Simulation summary

Calculations on CuK2O4Ta in #123 with DFT (r2SCAN) yield a volume of 15.1 Å³/atom. With r2SCAN+rVV10, we obtain for Cl5Rb in #8 a static permittivity of 7.2. With hybrid DFT (HSE06), we obtain for CsCdIBr2 in P4/mmm a theoretical band gap of 1.30 eV. Calculations on MgPd2Al in Fm-3m (wavelength: 633, thickness: 10) with PBEsol, from the optical spectrum yield a plasma energy of the free electrons of 8.08 eV. Calculations on B2Cd2O5 in #2 with DFT (r2SCAN) yield a density-of-states mass of the electrons of 0.44 mₑ, an electron mass in the lightest direction of 0.42 mₑ, an electron mass in the heaviest direction of 0.48 mₑ, an electrons' distance to the next band at their edge of 2.24 eV, a density-of-states mass of the holes of 10.33 mₑ and a hole mass in the lightest direction of 2.69 mₑ. With DFT (r2SCAN), we obtain for AsGeNaS in #156 a bulk modulus of 32 GPa. With DFT (r2SCAN), we obtain for MoOsB4 in P-6m2 a depth of absorption at 30.4 nm by TDDFT of 17.5 nm, a depth of absorption at 58.4 nm by TDDFT of 5.7 nm, a reflectance at 30.4 nm by TDDFT of 0.98 % and a reflectance at 58.4 nm by TDDFT of 45.0 %. Calculations on B6O13Zn4 in #217 with DFT (r2SCAN) yield a theoretical band gap of 4.10 eV. When B6O13Zn4 (I-43m) is measured, the band gap is 5.71 eV (UV cutoff edge in transmission). With hybrid DFT (HSE06), we obtain for InNa3P2 in #14 a bulk modulus in HSE06 of 38 GPa, a shear modulus in HSE06 of 21 GPa and a Young's modulus in HSE06 of 53 GPa. With DFT (r2SCAN), we obtain for F4Li2Ni in #139 a largest atomic moment of 1.68 μB, a magnetisation of 0.00 T and a lead of parallel spins over the best other order of -83 meV per magnetic atom. Calculations on L21 AlRu2Ti with DFT (r2SCAN) yield a net moment of 0.00 μB/atom. With r2SCAN+rVV10, we obtain for Cs2Pd3Se4 in #69 a net moment of 0.00 μB/atom. Calculations on C4UZr3 in #139 with DFT (r2SCAN) yield a phonon-limited resistivity at 300 K of 19.1 μΩ cm. With r2SCAN, averaged at 300 K, we obtain for AlRhO3 in P63/mmc a mean hole mass of 6.10 mₑ. With evGW0, we obtain for NiAs-type MgTe in P63/mmc a theoretical band gap of 1.93 eV. In the lab, MgTe (F-43m) shows a band gap of 3.67 eV (2 K). With PBEsol, Reuss's bound at 300 K, we obtain for B2SnZr2 in #187 a Reuss bulk modulus at 300 K by PBEsol of 153.6 GPa. Calculations on FPZn2 in #4 with r2SCAN+rVV10 yield a density of 4.74 g/cm³, an energy above competing phases of 30 meV/atom and a cohesive energy of 3.06 eV/atom. Calculations on CdNaP in #129 with an independent-particle absorption spectrum (r2SCAN+rVV10, shifted to HSE06's gap) yield a limiting solar efficiency of a film 100 nm thick of 17.8 %, a birefringence at 589 nm of 0.237, a refractive index at 589 nm of 3.50 and a theoretical height of the onset of absorption above the band gap of 0.06 eV. Calculations on RbBSe3 in P21/c with r2SCAN+rVV10 yield a net moment of 0.00 μB/atom. Calculations on Bi3LiNi3Zr2 in #44 with r2SCAN+rVV10 yield a net moment of 0.00 μB/atom. With DFT (r2SCAN), we obtain for InNaO6Se2 in #62 a net moment of 0.00 μB/atom. Calculations on elpasolite CoF6K2Na with r2SCAN+rVV10 yield a theoretical band gap of 2.56 eV. Calculations on BaHgPd in #194 with isotropic Eliashberg theory in PBEsol yield a superconducting temperature by isotropic Eliashberg theory of 0.0 K. Calculations on B2Hf3O12Sr3 in #189 with hybrid DFT (HSE06) yield a theoretical band gap of 5.21 eV. Calculations on CuSe4Zr2 in #227 with DFT (r2SCAN) yield a net moment of 0.00 μB/atom. With r2SCAN+rVV10, we obtain for LiMg2In2 in R-3m a density of 4.37 g/cm³, a cohesive energy of 2.25 eV/atom and a states at Fermi level of 0.347 per eV per atom. Calculations on KHgSbSe3 in P213 with DFT (r2SCAN) yield a density of 4.38 g/cm³, an energy above competing phases of 14 meV/atom and a cohesive energy of 2.53 eV/atom. Calculations on LiBiS2 in I41/amd with r2SCAN+rVV10 yield a density of 5.46 g/cm³, an energy above competing phases of 13 meV/atom and a cohesive energy of 3.43 eV/atom. With r2SCAN+rVV10, we obtain for HRbS in #129 a theoretical band gap of 3.26 eV. Calculations on Bi4Cs2Hg3Pb in #99 with r2SCAN+rVV10 yield an energy of formation of -0.11 eV/atom. With DD-r2SCANH with spin-orbit coupling, we obtain for Se2SnSr in #11 an excess of the least direct gap over the band gap by DD-r2SCANH of 0.03 eV. With r2SCAN+rVV10, we obtain for AuBiK2 in #63 (gap: HSE06, wavelength: 589, thickness: 500) a theoretical Kane energy of the transition across the least direct gap of 0.41 eV.